Computed values

At the r2SCAN level, the (10-10) surface of Ni2In-type Rb2S [P63/mmc] (remark: perhaps lowered by a distortion) shows a surface energy of 0.24 J/m2.
At the r2SCAN level, Ag2Ga2TeS3 [C2] shows an energy of formation of -0.53 eV/atom.
According to GW (G0W0 from r2SCAN), Al2GeTe [I-42d, tetragonal] has a calculated band gap of 1.88 eV.
According to r2SCAN, CdAlSbTe [Pmm2] has a volume of 32.2 Å³/atom.
At the HSE06 level, CdSeO4 [F-43m, cubic] shows a calculated least direct gap of 4.39 eV.
According to r2SCAN+DMFT at 600 K with a fixed double counting, paramagnetic, La12Co6Te [Im-3, cubic] has a paramagnet's gap by DMFT of 0.0 eV, a mass enhancement by DMFT of 1.13, an electronic heat capacity coefficient γ by DMFT, per formula unit of 68.6 mJ/(mol K²), a largest instantaneous local moment along one axis by DMFT of 1.40 μB and a paramagnet's largest lasting local moment along one axis by DMFT of 0.15 μB.
In the lab, AgCd2GaS4 (Pmn21) shows a band gap of 2.15 eV (300 K). At the G0W0 with the Wannier-Mott model (from r2SCAN) level, AgCd2GaS4 [Pmn2_1, orthorhombic] (remark: with the binding by the Wannier-Mott model) shows a calculated optical gap by G0W0 and the Bethe-Salpeter equation of 2.39 eV and an energy of the lowest direct exciton by G0W0 and the Bethe-Salpeter equation of 2.39 eV.
According to r2SCAN, BeCdGe2As4 [I-4, tetragonal] has a density of 5.23 g/cm³ and an energy above competing phases of 39 meV/atom.
At the AFQMC on cohesion (with the RPA's size correction) level, SiSe [Pnma, orthorhombic] shows a cohesive energy by AFQMC of 3.689 eV per atom and a share of the cohesive energy that comes from correlation of 55 %.
As measured, Ba2SnO4 (I4/mmm) has a density of 6.4 g/cm³ (nanostructure, experimental, nanocrystalline powder, hydrostatic in toluene). According to r2SCAN+rVV10, Ruddlesden-Popper Ba2SnO4 [I4/mmm, tetragonal] has a density of 6.68 g/cm³, an energy above competing phases of -29 meV/atom and a cohesive energy of 5.46 eV/atom.
At the HSE06 level, NaFeAlH6 [P312, trigonal] shows a calculated band gap of 3.51 eV.
At the r2SCAN level, La3Ni4Ga4 [I-43m, cubic] shows a volume of 18.9 Å³/atom.